{"compound": "Zn₂GeSe₄", "space_group": "I-42m, no. 121", "method": "r²SCAN", "lattice contribution to the thermal conductivity along a at 300 K (Boltzmann transport, r2SCAN functional) [W/m-K]": 5.65, "r2SCAN lattice thermal conductivity κL in the b direction at 300 K from the phonon Boltzmann equation [W/m-K]": 5.65, "lattice thermal conductivity κL in the c direction at 300 K from the phonon BTE with the r2SCAN functional [W/m-K]": 9.23, "κ-weighted median phonon MFP (r2SCAN, BTE, 300 K) [nm]": 86.9, "κL (avg., isotopically pure, 300 K, r2SCAN-BTE) [W/m-K]": 7.05, "four-phonon scattering rate of heat-carrying phonons normalized to their total rate at 300 K (Boltzmann equation, r2SCAN functional) [%]": 9.3}
{"compound": "KV₃O₇", "space_group": "C2/m, no. 12", "method": "r²SCAN", "remark": "without scattering by spins", "lattice contribution to the thermal conductivity along a at 300 K (Boltzmann transport, r2SCAN functional) [W/m-K]": 2.55, "r2SCAN lattice thermal conductivity κL in the b direction at 300 K from the phonon Boltzmann equation [W/m-K]": 4.13, "lattice thermal conductivity κL in the c direction at 300 K from the phonon BTE with the r2SCAN functional [W/m-K]": 1.42, "κL (avg., isotopically pure, 300 K, r2SCAN-BTE) [W/m-K]": 2.55, "phonon thermal conductivity κph in the direction where it is highest, from the Boltzmann equation with r2SCAN at 300 K [W/m-K]": 4.13}
{"compound": "CoP₂", "space_group": "P2₁/c, no. 14", "method": "r²SCAN", "lattice contribution to the thermal conductivity along a at 300 K (Boltzmann transport, r2SCAN functional) [W/m-K]": 53.69, "r2SCAN lattice thermal conductivity κL in the b direction at 300 K from the phonon Boltzmann equation [W/m-K]": 64.72, "lattice thermal conductivity κL in the c direction at 300 K from the phonon BTE with the r2SCAN functional [W/m-K]": 59.50, "κ-weighted median phonon MFP (r2SCAN, BTE, 300 K) [nm]": 78.3, "κL (avg., isotopically pure, 300 K, r2SCAN-BTE) [W/m-K]": 57.25, "four-phonon scattering rate of heat-carrying phonons normalized to their total rate at 300 K (Boltzmann equation, r2SCAN functional) [%]": 3.9}
{"compound": "CuPt-ordered GaAlAs2", "space_group": "R3m", "lab value": "Al0.5Ga0.5As (alloy, F-43m): thermal conductivity 11 W/(m K) (alloy)", "method": "r2SCAN+rVV10", "lattice contribution to the thermal conductivity along a at 300 K (Boltzmann transport, r2SCAN functional) [W/m-K]": 46.19, "r2SCAN lattice thermal conductivity κL in the b direction at 300 K from the phonon Boltzmann equation [W/m-K]": 46.19, "lattice thermal conductivity κL in the c direction at 300 K from the phonon BTE with the r2SCAN functional [W/m-K]": 39.65, "κ-weighted median phonon MFP (r2SCAN, BTE, 300 K) [nm]": 187.4, "κL (avg., isotopically pure, 300 K, r2SCAN-BTE) [W/m-K]": 44.81, "Γ_4ph/Γ_total of heat-carrying phonons (r2SCAN+vdW, 300 K) [%]": 10.3}
{"compound": "Zn₃BeS₄", "space_group": "R3m, no. 160", "method": "r²SCAN", "lattice contribution to the thermal conductivity along a at 300 K (Boltzmann transport, r2SCAN functional) [W/m-K]": 19.32, "r2SCAN lattice thermal conductivity κL in the b direction at 300 K from the phonon Boltzmann equation [W/m-K]": 19.32, "lattice thermal conductivity κL in the c direction at 300 K from the phonon BTE with the r2SCAN functional [W/m-K]": 16.82, "κ-weighted median phonon MFP (r2SCAN, BTE, 300 K) [nm]": 156.0, "κL (avg., isotopically pure, 300 K, r2SCAN-BTE) [W/m-K]": 19.78, "four-phonon scattering rate of heat-carrying phonons normalized to their total rate at 300 K (Boltzmann equation, r2SCAN functional) [%]": 10.7}
{"compound": "Ga₂SiSe", "space_group": "I-42d, no. 122", "method": "r2SCAN+rVV10", "lattice contribution to the thermal conductivity along a at 300 K (Boltzmann transport, r2SCAN functional) [W/m-K]": 13.00, "r2SCAN lattice thermal conductivity κL in the b direction at 300 K from the phonon Boltzmann equation [W/m-K]": 13.00, "lattice thermal conductivity κL in the c direction at 300 K from the phonon BTE with the r2SCAN functional [W/m-K]": 11.51, "κ-weighted median phonon MFP (r2SCAN, BTE, 300 K) [nm]": 115.5, "κL (avg., isotopically pure, 300 K, r2SCAN-BTE) [W/m-K]": 12.85, "four-phonon scattering rate of heat-carrying phonons normalized to their total rate at 300 K (Boltzmann equation, r2SCAN functional) [%]": 10.4}
{"compound": "BaZnCl₄", "space_group": "Pbcn, no. 60", "method": "r²SCAN", "lattice contribution to the thermal conductivity along a at 300 K (Boltzmann transport, r2SCAN functional) [W/m-K]": 0.94, "r2SCAN lattice thermal conductivity κL in the b direction at 300 K from the phonon Boltzmann equation [W/m-K]": 0.70, "lattice thermal conductivity κL in the c direction at 300 K from the phonon BTE with the r2SCAN functional [W/m-K]": 0.62, "κ-weighted median phonon MFP (r2SCAN, BTE, 300 K) [nm]": 15.5, "κL (avg., isotopically pure, 300 K, r2SCAN-BTE) [W/m-K]": 0.76, "four-phonon scattering rate of heat-carrying phonons normalized to their total rate at 300 K (Boltzmann equation, r2SCAN functional) [%]": 17.0}
{"compound": "Pt₂InSe₃", "space_group": "P-3m1, no. 164", "method": "r²SCAN", "remark": "without scattering by electrons; metallic, and in good metals electrons carry most of the heat; the lattice part leaves out scattering by electrons, so may be too high", "lattice contribution to the thermal conductivity along a at 300 K (Boltzmann transport, r2SCAN functional) [W/m-K]": 3.03, "r2SCAN lattice thermal conductivity κL in the b direction at 300 K from the phonon Boltzmann equation [W/m-K]": 3.03, "lattice thermal conductivity κL in the c direction at 300 K from the phonon BTE with the r2SCAN functional [W/m-K]": 0.93, "κL (avg., isotopically pure, 300 K, r2SCAN-BTE) [W/m-K]": 2.37, "phonon thermal conductivity κph in the direction where it is highest, from the Boltzmann equation with r2SCAN at 300 K [W/m-K]": 3.03}
{"compound": "NaYSiO₄", "space_group": "Pnma, no. 62", "method": "r²SCAN", "lattice contribution to the thermal conductivity along a at 300 K (Boltzmann transport, r2SCAN functional) [W/m-K]": 4.54, "r2SCAN lattice thermal conductivity κL in the b direction at 300 K from the phonon Boltzmann equation [W/m-K]": 6.41, "lattice thermal conductivity κL in the c direction at 300 K from the phonon BTE with the r2SCAN functional [W/m-K]": 5.49, "κ-weighted median phonon MFP (r2SCAN, BTE, 300 K) [nm]": 27.0, "κL (avg., isotopically pure, 300 K, r2SCAN-BTE) [W/m-K]": 5.51, "four-phonon scattering rate of heat-carrying phonons normalized to their total rate at 300 K (Boltzmann equation, r2SCAN functional) [%]": 6.0}
{"compound": "MnScGaS₄", "space_group": "Pnma, no. 62", "method": "r²SCAN", "remark": "without scattering by spins", "lattice contribution to the thermal conductivity along a at 300 K (Boltzmann transport, r2SCAN functional) [W/m-K]": 2.40, "r2SCAN lattice thermal conductivity κL in the b direction at 300 K from the phonon Boltzmann equation [W/m-K]": 3.43, "lattice thermal conductivity κL in the c direction at 300 K from the phonon BTE with the r2SCAN functional [W/m-K]": 3.70, "κL (avg., isotopically pure, 300 K, r2SCAN-BTE) [W/m-K]": 3.20, "phonon thermal conductivity κph in the direction where it is highest, from the Boltzmann equation with r2SCAN at 300 K [W/m-K]": 3.70}
{"compound": "Na₂UTeO₇", "space_group": "Ama2, no. 40", "method": "r²SCAN", "lattice contribution to the thermal conductivity along a at 300 K (Boltzmann transport, r2SCAN functional) [W/m-K]": 1.79, "r2SCAN lattice thermal conductivity κL in the b direction at 300 K from the phonon Boltzmann equation [W/m-K]": 1.55, "lattice thermal conductivity κL in the c direction at 300 K from the phonon BTE with the r2SCAN functional [W/m-K]": 1.04, "κ-weighted median phonon MFP (r2SCAN, BTE, 300 K) [nm]": 13.2, "κL (avg., isotopically pure, 300 K, r2SCAN-BTE) [W/m-K]": 1.46, "four-phonon scattering rate of heat-carrying phonons normalized to their total rate at 300 K (Boltzmann equation, r2SCAN functional) [%]": 20.8}
{"compound": "larnite (Ca₂SiO₄)", "method": "r²SCAN", "lattice contribution to the thermal conductivity along a at 300 K (Boltzmann transport, r2SCAN functional) [W/m-K]": 2.58, "r2SCAN lattice thermal conductivity κL in the b direction at 300 K from the phonon Boltzmann equation [W/m-K]": 3.40, "lattice thermal conductivity κL in the c direction at 300 K from the phonon BTE with the r2SCAN functional [W/m-K]": 2.63, "κ-weighted median phonon MFP (r2SCAN, BTE, 300 K) [nm]": 12.7, "κL (avg., isotopically pure, 300 K, r2SCAN-BTE) [W/m-K]": 2.90, "four-phonon scattering rate of heat-carrying phonons normalized to their total rate at 300 K (Boltzmann equation, r2SCAN functional) [%]": 12.5}
{"compound": "spinel ZnAl₂S₄", "method": "r²SCAN", "lattice contribution to the thermal conductivity along a at 300 K (Boltzmann transport, r2SCAN functional) [W/m-K]": 11.78, "r2SCAN lattice thermal conductivity κL in the b direction at 300 K from the phonon Boltzmann equation [W/m-K]": 11.78, "lattice thermal conductivity κL in the c direction at 300 K from the phonon BTE with the r2SCAN functional [W/m-K]": 11.78, "κ-weighted median phonon MFP (r2SCAN, BTE, 300 K) [nm]": 121.6, "κL (avg., isotopically pure, 300 K, r2SCAN-BTE) [W/m-K]": 11.96, "four-phonon scattering rate of heat-carrying phonons normalized to their total rate at 300 K (Boltzmann equation, r2SCAN functional) [%]": 4.2}
{"compound": "CaAl2Si2-type BaMg2As2", "space_group": "P-3m1", "method": "r²SCAN", "lattice contribution to the thermal conductivity along a at 300 K (Boltzmann transport, r2SCAN functional) [W/m-K]": 6.67, "r2SCAN lattice thermal conductivity κL in the b direction at 300 K from the phonon Boltzmann equation [W/m-K]": 6.67, "lattice thermal conductivity κL in the c direction at 300 K from the phonon BTE with the r2SCAN functional [W/m-K]": 5.11, "κ-weighted median phonon MFP (r2SCAN, BTE, 300 K) [nm]": 38.9, "κL (avg., isotopically pure, 300 K, r2SCAN-BTE) [W/m-K]": 6.22, "four-phonon scattering rate of heat-carrying phonons normalized to their total rate at 300 K (Boltzmann equation, r2SCAN functional) [%]": 7.5}
{"compound": "GaTe", "space_group": "R3m, no. 160", "lab value": "GaTe (C2/m): thermal conductivity 8 W/(m K) (single crystal, 300 K, laser flash)", "method": "r2SCAN+D4", "lattice contribution to the thermal conductivity along a at 300 K (Boltzmann transport, r2SCAN functional) [W/m-K]": 18.53, "r2SCAN lattice thermal conductivity κL in the b direction at 300 K from the phonon Boltzmann equation [W/m-K]": 18.53, "lattice thermal conductivity κL in the c direction at 300 K from the phonon BTE with the r2SCAN functional [W/m-K]": 1.38, "four-phonon scattering rate of heat-carrying phonons normalized to their total rate at 300 K (Boltzmann equation, r2SCAN functional) [%]": 12.2, "κ-weighted median phonon MFP (r2SCAN, BTE, 300 K) [nm]": 117.8, "κL (avg., isotopically pure, 300 K, r2SCAN-BTE) [W/m-K]": 13.43}
{"compound": "BaLa2ZnO5", "space_group": "I4/mcm", "method": "r²SCAN", "lattice contribution to the thermal conductivity along a at 300 K (Boltzmann transport, r2SCAN functional) [W/m-K]": 2.39, "r2SCAN lattice thermal conductivity κL in the b direction at 300 K from the phonon Boltzmann equation [W/m-K]": 2.39, "lattice thermal conductivity κL in the c direction at 300 K from the phonon BTE with the r2SCAN functional [W/m-K]": 2.80, "κ-weighted median phonon MFP (r2SCAN, BTE, 300 K) [nm]": 15.2, "κL (avg., isotopically pure, 300 K, r2SCAN-BTE) [W/m-K]": 2.53, "four-phonon scattering rate of heat-carrying phonons normalized to their total rate at 300 K (Boltzmann equation, r2SCAN functional) [%]": 10.3}
{"compound": "CuHg₂AlS₄", "space_group": "I-4, no. 82", "method": "r²SCAN", "lattice contribution to the thermal conductivity along a at 300 K (Boltzmann transport, r2SCAN functional) [W/m-K]": 0.85, "r2SCAN lattice thermal conductivity κL in the b direction at 300 K from the phonon Boltzmann equation [W/m-K]": 0.85, "lattice thermal conductivity κL in the c direction at 300 K from the phonon BTE with the r2SCAN functional [W/m-K]": 0.87, "κ-weighted median phonon MFP (r2SCAN, BTE, 300 K) [nm]": 37.1, "κL (avg., isotopically pure, 300 K, r2SCAN-BTE) [W/m-K]": 0.86, "four-phonon scattering rate of heat-carrying phonons normalized to their total rate at 300 K (Boltzmann equation, r2SCAN functional) [%]": 40.1}
{"compound": "CrVO4-type InPO₄", "method": "r²SCAN", "lattice contribution to the thermal conductivity along a at 300 K (Boltzmann transport, r2SCAN functional) [W/m-K]": 13.77, "r2SCAN lattice thermal conductivity κL in the b direction at 300 K from the phonon Boltzmann equation [W/m-K]": 7.58, "lattice thermal conductivity κL in the c direction at 300 K from the phonon BTE with the r2SCAN functional [W/m-K]": 9.44, "κ-weighted median phonon MFP (r2SCAN, BTE, 300 K) [nm]": 52.3, "κL (avg., isotopically pure, 300 K, r2SCAN-BTE) [W/m-K]": 10.27, "four-phonon scattering rate of heat-carrying phonons normalized to their total rate at 300 K (Boltzmann equation, r2SCAN functional) [%]": 6.2}
{"compound": "In₂SiO₅", "space_group": "I4₁/amd, no. 141", "method": "r²SCAN", "lattice contribution to the thermal conductivity along a at 300 K (Boltzmann transport, r2SCAN functional) [W/m-K]": 12.34, "r2SCAN lattice thermal conductivity κL in the b direction at 300 K from the phonon Boltzmann equation [W/m-K]": 12.34, "lattice thermal conductivity κL in the c direction at 300 K from the phonon BTE with the r2SCAN functional [W/m-K]": 7.73, "κ-weighted median phonon MFP (r2SCAN, BTE, 300 K) [nm]": 40.0, "κL (avg., isotopically pure, 300 K, r2SCAN-BTE) [W/m-K]": 10.82, "four-phonon scattering rate of heat-carrying phonons normalized to their total rate at 300 K (Boltzmann equation, r2SCAN functional) [%]": 7.5}
{"compound": "calcite-type AlBO₃", "space_group": "R-3c, no. 167", "method": "r2SCAN+rVV10", "lattice contribution to the thermal conductivity along a at 300 K (Boltzmann transport, r2SCAN functional) [W/m-K]": 48.37, "r2SCAN lattice thermal conductivity κL in the b direction at 300 K from the phonon Boltzmann equation [W/m-K]": 48.37, "lattice thermal conductivity κL in the c direction at 300 K from the phonon BTE with the r2SCAN functional [W/m-K]": 45.33, "κ-weighted median phonon MFP (r2SCAN, BTE, 300 K) [nm]": 40.4, "κL (avg., isotopically pure, 300 K, r2SCAN-BTE) [W/m-K]": 48.06, "four-phonon scattering rate of heat-carrying phonons normalized to their total rate at 300 K (Boltzmann equation, r2SCAN functional) [%]": 3.1}
{"compound": "Mg₃ZnO₄", "space_group": "Cm, no. 8", "method": "r²SCAN", "lattice contribution to the thermal conductivity along a at 300 K (Boltzmann transport, r2SCAN functional) [W/m-K]": 31.83, "r2SCAN lattice thermal conductivity κL in the b direction at 300 K from the phonon Boltzmann equation [W/m-K]": 41.41, "lattice thermal conductivity κL in the c direction at 300 K from the phonon BTE with the r2SCAN functional [W/m-K]": 30.68, "κ-weighted median phonon MFP (r2SCAN, BTE, 300 K) [nm]": 66.3, "κL (avg., isotopically pure, 300 K, r2SCAN-BTE) [W/m-K]": 37.06, "four-phonon scattering rate of heat-carrying phonons normalized to their total rate at 300 K (Boltzmann equation, r2SCAN functional) [%]": 4.7}
{"compound": "Li2ZnSnTe4", "space_group": "I-42m", "method": "r²SCAN", "lattice contribution to the thermal conductivity along a at 300 K (Boltzmann transport, r2SCAN functional) [W/m-K]": 8.01, "r2SCAN lattice thermal conductivity κL in the b direction at 300 K from the phonon Boltzmann equation [W/m-K]": 8.01, "lattice thermal conductivity κL in the c direction at 300 K from the phonon BTE with the r2SCAN functional [W/m-K]": 3.75, "κ-weighted median phonon MFP (r2SCAN, BTE, 300 K) [nm]": 75.3, "κL (avg., isotopically pure, 300 K, r2SCAN-BTE) [W/m-K]": 6.81, "four-phonon scattering rate of heat-carrying phonons normalized to their total rate at 300 K (Boltzmann equation, r2SCAN functional) [%]": 21.0}
{"compound": "Lu₂UO₆", "space_group": "Immm, no. 71", "method": "r²SCAN", "lattice contribution to the thermal conductivity along a at 300 K (Boltzmann transport, r2SCAN functional) [W/m-K]": 8.13, "r2SCAN lattice thermal conductivity κL in the b direction at 300 K from the phonon Boltzmann equation [W/m-K]": 8.48, "lattice thermal conductivity κL in the c direction at 300 K from the phonon BTE with the r2SCAN functional [W/m-K]": 8.16, "κ-weighted median phonon MFP (r2SCAN, BTE, 300 K) [nm]": 22.9, "κL (avg., isotopically pure, 300 K, r2SCAN-BTE) [W/m-K]": 8.26, "four-phonon scattering rate of heat-carrying phonons normalized to their total rate at 300 K (Boltzmann equation, r2SCAN functional) [%]": 5.0}
{"compound": "Al₄CO₄", "space_group": "Cmc2₁, no. 36", "method": "r²SCAN", "lattice contribution to the thermal conductivity along a at 300 K (Boltzmann transport, r2SCAN functional) [W/m-K]": 59.72, "r2SCAN lattice thermal conductivity κL in the b direction at 300 K from the phonon Boltzmann equation [W/m-K]": 37.01, "lattice thermal conductivity κL in the c direction at 300 K from the phonon BTE with the r2SCAN functional [W/m-K]": 46.31, "κ-weighted median phonon MFP (r2SCAN, BTE, 300 K) [nm]": 198.2, "κL (avg., isotopically pure, 300 K, r2SCAN-BTE) [W/m-K]": 47.77, "four-phonon scattering rate of heat-carrying phonons normalized to their total rate at 300 K (Boltzmann equation, r2SCAN functional) [%]": 3.3}